Benchmark for L12 Zr3In

### Volume
| source | value | notes |
|---|---|---|
| GGA-PBE | 22.35 Å³/atom | calculated |
| revTPSS | 21.65 Å³/atom | calculated |
| r2SCAN meta-GGA | 22.26 Å³/atom | calculated |
| r2SCAN+rVV10 | 22.01 Å³/atom | calculated |
| experiment | 22.18 Å³/atom | diffraction |